Computed values

[PBEsol] Ir2Co3NiAl2 [Pmmm]: lattice parameter a = 3.655 Å, unit-cell parameter b = 3.668 Å, lattice parameter c = 7.197 Å, crystallographic density Dx = 11.60 g/cm3, average nearest-neighbor distance = 2.562 Å, mean nearest-neighbour (NN) distance of nickel for a coordination number of 12 = 2.577 Å
[PBEsol] double perovskite YBa2SbO6 [Fm-3m], substitutional indium impurity at the yttrium site, 1 in 4: lattice parameter a = 8.367 Å, average distance from the dopant site to its 6 nearest neighbors = 2.163 Å, change in cell volume per atom = -1.081 %
[r²SCAN] VTi2HfSi8 [P1]: lattice parameter a = 3.531 Å, unit-cell parameter b = 7.046 Å, lattice parameter c = 7.152 Å
[r²SCAN] ZnBa2 [I4/mmm], substitutional magnesium impurity at the zinc site, 1 in 9: lattice parameter a = 4.173 Å, lattice parameter c = 15.28 Å, average distance from the dopant site to its 8 nearest neighbors = 3.622 Å, change in cell volume per atom = 1.521 %
[r²SCAN] Zr2Co2Al [C2/m]: lattice parameter a = 8.533 Å, unit-cell parameter b = 5.231 Å, lattice parameter c = 4.017 Å, crystallographic density Dx = 6.870 g/cm3, average nearest-neighbor distance = 2.513 Å, mean nearest-neighbour (NN) distance of aluminum for a coordination number of 4 = 2.452 Å
[PBEsol] Ni2USi2 [Fmmm]: lattice parameter a = 5.512 Å, unit-cell parameter b = 5.513 Å, lattice parameter c = 9.433 Å
[r²SCAN] IrPbNaH6 [F-43m], substitutional bismuth impurity at the lead site, 1 in 4: lattice parameter a = 7.405 Å, average distance from the dopant site to its 12 nearest neighbors = 2.591 Å, change in cell volume per atom = -1.056 %
[HSE06] ilmenite-type magnesium titanate, substitutional bromine impurity at the oxygen site, 1 in 24: lattice parameter a = 5.111 Å, lattice parameter c = 14.17 Å, average distance from the dopant site to its 4 nearest neighbors = 2.427 Å, change in cell volume per atom = 4.738 %
[r²SCAN] rubidium hexafluorobismuthate [R-3]: lattice parameter a = 7.712 Å, lattice parameter c = 7.797 Å, crystallographic density Dx = 5.067 g/cm3, average nearest-neighbor distance = 2.124 Å, smallest interatomic separation = 2.006 Å [lab value: a = 7.712, c = 7.889 Å (diffraction)]
[r²SCAN] wolframite-type InVO4 [P2/c], Se substituting for In, 1 in 8: lattice parameter a = 4.712 Å, unit-cell parameter b = 5.709 Å, lattice parameter c = 4.974 Å, average distance from the dopant site to its 6 nearest neighbors = 2.195 Å, change in cell volume per atom = 1.515 %
[r²SCAN] La3NOS2 [C2/m], substitutional chlorine impurity at the sulfur site (6-fold site), 1 in 8: lattice parameter a = 15.87 Å, unit-cell parameter b = 4.085 Å, lattice parameter c = 10.07 Å, change in cell volume per atom = -0.051 %
[r²SCAN] ScSr2SbO6 [C2/m], substitutional bismuth impurity at the antimony site, 1 in 4: lattice parameter a = 9.887 Å, unit-cell parameter b = 5.714 Å, lattice parameter c = 5.750 Å, average distance from the dopant site to its 6 nearest neighbors = 2.068 Å, change in cell volume per atom = 1.519 %
[PBEsol] Au2MnNb [P4/mmm]: lattice parameter a = 2.838 Å, lattice parameter c = 7.996 Å
[r²SCAN] ordered Mg0.75Cd0.25O [Pmn2_1]: lattice parameter a = 6.705 Å, unit-cell parameter b = 5.797 Å, lattice parameter c = 5.270 Å
[r²SCAN] BaNi3 [P63/mmc]: lattice parameter a = 4.084 Å, lattice parameter c = 10.63 Å
[r²SCAN] CaY2Au2CuIn3 [Cm]: lattice parameter a = 7.752 Å, unit-cell parameter b = 13.39 Å, lattice parameter c = 3.860 Å
[r²SCAN] Ga5Mn [I4/mcm], substitutional germanium impurity at the gallium site (9-fold site), 1 in 20: lattice parameter a = 6.417 Å, lattice parameter c = 9.718 Å, average distance from the dopant site to its 9 nearest neighbors = 2.764 Å, change in cell volume per atom = -0.394 %
[r²SCAN] GaY6As2 [P-62m]: lattice parameter a = 7.913 Å, lattice parameter c = 4.260 Å, crystallographic density Dx = 5.414 g/cm3, average nearest-neighbor distance = 3.027 Å, smallest interatomic separation = 2.952 Å
[r²SCAN] ZrNi6Al [P4/mmm]: lattice parameter a = 3.664 Å, lattice parameter c = 7.069 Å
[r²SCAN] Ga3Y4Mg [P4/mmm]: lattice parameter a = 5.097 Å, lattice parameter c = 7.252 Å
[PBEsol] LaBaTe2 [R3m], substitutional strontium impurity at the barium site, 1 in 7: lattice parameter a = 4.527 Å, lattice parameter c = 24.57 Å, average distance from the dopant site to its 6 nearest neighbors = 3.365 Å, change in cell volume per atom = -0.825 %
[HSE06] LiTaO3 [P-1], F substituting for O (site 2 of 3), 1 in 18: lattice parameter a = 5.108 Å, unit-cell parameter b = 5.246 Å, lattice parameter c = 5.284 Å, average distance from the dopant site to its 3 nearest neighbors = 2.166 Å, change in cell volume per atom = 1.017 %
[r2SCAN+rVV10] ZnSnSeTe [Cm]: lattice parameter a = 12.10 Å, unit-cell parameter b = 4.195 Å, lattice parameter c = 4.444 Å
[r²SCAN] MnAsS4, isolated sheet: lattice parameter a = 3.398 Å, unit-cell parameter b = 5.950 Å, height difference Δz between the highest and lowest atoms = 2.720 Å
[r²SCAN] HgCu2SiS4 [Pmn2_1], substitutional gold impurity at the mercury site, 1 in 4: lattice parameter a = 7.580 Å, unit-cell parameter b = 6.417 Å, lattice parameter c = 6.266 Å, average distance from the dopant site to its 4 nearest neighbors = 2.510 Å, change in cell volume per atom = -0.793 %
[r²SCAN] Au2Nb3 [I4/mmm]: lattice parameter a = 3.399 Å, lattice parameter c = 15.31 Å [lab value: a = 3.38, c = 15.18 Å (diffraction)]
[r²SCAN] In5AgY [P4/mmm], substitutional cadmium impurity at the indium site (12-fold site), 1 in 20: lattice parameter a = 4.822 Å, lattice parameter c = 7.362 Å, average distance from the dopant site to its 12 nearest neighbors = 3.258 Å, change in cell volume per atom = -0.551 %
[r2SCAN+rVV10] tetradymite-type Sb2SeTe2: lattice parameter a = 4.198 Å, lattice parameter c = 30.45 Å [lab value: a = 4.178, c = 29.896 Å (rhombohedral tetradymite, 300 K, hexagonal setting, powder XRD)]
[PBEsol] FeUSi [Pnma]: lattice parameter a = 7.223 Å, unit-cell parameter b = 3.833 Å, lattice parameter c = 6.398 Å [lab value: a = 6.996, b = 4.06, c = 6.856 Å (diffraction, on the paper's own axes)]
[r²SCAN] K2H2FeOF5 [C2/c], substitutional calcium impurity at the potassium site, 1 in 8: lattice parameter a = 9.602 Å, unit-cell parameter b = 7.746 Å, lattice parameter c = 7.869 Å, average distance from the dopant site to its 7 nearest neighbors = 2.386 Å, change in cell volume per atom = -2.265 %
[r²SCAN] Fe2K2Rb4O5 [Cm]: lattice parameter a = 6.979 Å, unit-cell parameter b = 11.56 Å, lattice parameter c = 6.897 Å
[r²SCAN] Mg7Sb [P-6m2], substitutional cadmium impurity at the magnesium site (site 2 of 3), 1 in 42: lattice parameter a = 6.263 Å, lattice parameter c = 5.341 Å, average distance from the dopant site to its 12 nearest neighbors = 3.195 Å, change in cell volume per atom = 0.232 %